Task: estimate the MACE-MPA-0 (machine-learned potential) result for a neutral Rh-on-Hf antisite in HfRhNiSn (space group F-43m) (32-atom cell, from the pure elements).
Answer: formation enthalpy 1.64 eV

Q: What does hybrid DFT (HSE06) give for Mn substituting for Pb in pyrite-type PbO2 (space group Pa-3) (1 in 8) (remark: doubtful: it includes the strain energy of another functional's geometry)?
A: The substitution energy is -1.39 eV.

Task: estimate the SCAN result for the (010) surface of Hg5BeTe6 (space group Cm) (slab thickness = 6.7 Å).
Answer: VBM depth below vacuum 5.16 eV

Task: estimate the r2SCAN+D4 result for Bi2Se2Te (space group R3m).
Answer: volume per atom 31.2 Å3/atom
In experiments on Bi2Se2Te (R-3m), the volume is 29.43 Å³/atom (diffraction).

Q: What does DFT (r2SCAN) give for a neutral Ca vacancy in CaMgP (space group I4/mmm) (30-atom cell, from the pure elements)?
A: The formation enthalpy is 2.67 eV.

Task: estimate the DFT (r2SCAN) result for RbAlS2 (space group Ama2).
Answer: calculated energy band gap 3.77 eV

Q: What does OFR2 give for Ga3Zn3Hf (space group R-3m)?
A: The volume per atom is 17.3 Å3/atom.

Q: What does PET-OMAD-S (machine-learned potential) give for Al3ZnTi2 (space group P63/mmc)?
A: The ΔHf is -0.35 eV per atom.

Q: What does r2SCAN+rVV10 give for a two-dimensional crystal of Zr3SSe5 (space group P31m) (1 layer thick)?
A: The VBM depth below vacuum is 6.08 eV.

Task: estimate the DFT (r2SCAN) result for the (010) surface of MgZn6Ga2 (space group Immm) (14.9 Å film).
Answer: mean NN distance 2.582 Å, height difference between the highest and lowest nuclei in the film 14.01 Å and shortest nearest-neighbor distance 2.499 Å

Task: estimate the hybrid DFT (HSE06) result for S-site Se (site 1 of 3) in GeS2 (space group Fdd2) (1 out of 24).
Answer: calculated largest eigenvalue gap in the neighborhood of the Fermi level 3.409 eV and calculated HOMO-LUMO gap 3.409 eV
In the lab, undoped GeS2 (amorphous) shows an optical gap of 3.07 eV (298 K, Tauc gap).

Q: What does EAM (force field) give for Pt3Mo (space group I4/mmm)?
A: The volume per atom is 15.4 Å3/atom.

Q: What does r2SCAN0 give for Sb substituting for Bi in RbMgBi (space group P4/nmm) (1 in 8)?
A: The calculated largest eigenvalue gap in the neighborhood of the Fermi level is 1.839 eV and the calculated HOMO-LUMO gap is 1.839 eV.

Task: estimate the rev-vdW-DF2 result for the (001) surface of SnGe5 (space group P21/m) (10.1 Å slab, dangling bonds saturated with H).
Answer: workfunction 4.62 eV

Task: estimate the AM05 result for the (11-20) surface of NiCo2Fe2 (space group R3m) (slab thickness = 7.4 Å).
Answer: electronic DOS in a window of about ±0.2 eV centered on the Fermi energy 1.114 states/eV per atom, degree of spin polarisation around EF -72.97 % and largest on-site spin moment 3.078 Bohr magnetons

Task: estimate the DFT (r2SCAN) result for a (110)-oriented slab of CuGd (ca. 12 Å thick).
Answer: magnetic moment 3.83 μB/atom

Task: estimate the DFT-PBEsol result for a neutral Ti vacancy in Nb3TaTi (space group P-1) (supercell size: 30 atoms).
Answer: electronic DOS in a window of about ±0.4 eV centered on the Fermi energy 1.392 states/eV per atom

Q: What does DFT-PBEsol give for the (11-20) surface of MoRu4Co (space group P-6m2) (6.7 Å film)?
A: The E_surf is 3.33 J/m2.

Task: estimate the DFT (LDA) result for a neutral S vacancy (site 6 of 7) in TiHf3S7Se (space group Cm) (supercell size: 36 atoms).
Answer: calculated largest eigenvalue gap in the neighborhood of the Fermi level 0.716 eV and calculated HOMO-LUMO gap 0.000 eV

Q: What does rVV10 give for a two-dimensional crystal of AgC4N3 (space group Ima2) (1 layer thick)?
A: The hole effective mass mh* harmonically averaged over directions is 1.268 m₀.

Task: estimate the DFT-PBEsol result for MoNb5N6 (space group P-31m).
Answer: electronic DOS in a window of about ±0.4 eV centered on the Fermi energy 0.336 states/eV per atom, Hill-averaged shear modulus GH 208.4 GPa, E_VRH 519.0 GPa, ω_max(Γ) of the simulation cell 589.7 1/cm, excess enthalpy over a mechanical mixture of P63/mmc MoN and P63/mmc NbN -12.41 meV atom⁻¹ and Hill-averaged Poisson ratio 0.245

Q: What does PET-MAD-S 1.6 (machine-learned potential) give for W3GeSi5 (space group I4mm)?
A: The lowest q = 0 optical phonon frequency ν_opt (minus sign if imaginary) is 104.1 1/cm.

Task: estimate the DFT-PBEsol result for Al3Nb2 (space group C2/m).
Answer: volume per atom 16.3 Å3/atom

Task: estimate the PBEsol+U result for cotunnite HfO2.
Answer: calculated largest eigenvalue gap in the neighborhood of the Fermi level 3.239 eV and calculated HOMO-LUMO gap 3.239 eV
When HfO2 (phase not stated) is measured, the band gap is 5.6 eV (approximate, gate dielectric).

Q: What does WC give for Rh-site Pd in In2Rh (space group P4/mmm) (1 out of 8) (remark: doubtful: it includes the strain energy of another functional's geometry)?
A: The substitution energy is 0.06 eV.

Task: estimate the DFT-PBEsol result for Ba3MoO6 (space group C2/m).
Answer: average electron effective mass 0.81 m₀

Q: What does DFT-PBEsol give for neutral vanadium on the Zn site in ZnV2N (space group R-3m) (supercell size: 28 atoms)?
A: The electronic DOS in a window of about ±0.4 eV centered on the Fermi energy is 0.599 states/eV per atom.

Q: What does DFT (r2SCAN) give for the (001) surface of Al6Ga2Co (space group Immm) (slab thickness = 6.2 Å)?
A: The E_surf is 0.98 J/m2.

Task: estimate the AM05 result for the (010) surface of Au3InSbBi (space group P21/m) (slab thickness = 6.1 Å) (remark: doubtful).
Answer: electronic DOS in a window of about ±0.2 eV centered on the Fermi energy 0.341 states/eV per atom

Task: estimate the DFT-PBEsol result for Mg substituting for Cr in CrAsO4 (space group Pnma) (1 in 8).
Answer: net spin magnetization integrated over the cell 20 Bohr magnetons and largest on-site spin moment 2.405 Bohr magnetons

Q: What does r2SCAN+rVV10 give for the (110) surface of AlRhRuTi (space group F-43m) (slab thickness = 8.5 Å)?
A: The workfunction is 4.55 eV.

Q: What does vdW-DF3-opt2 give for the (10-11) surface of AgRu2Y4 (space group R-3m) (slab thickness = 8.2 Å)?
A: The electronic DOS in a window of about ±0.2 eV centered on the Fermi energy is 0.819 states/eV per atom.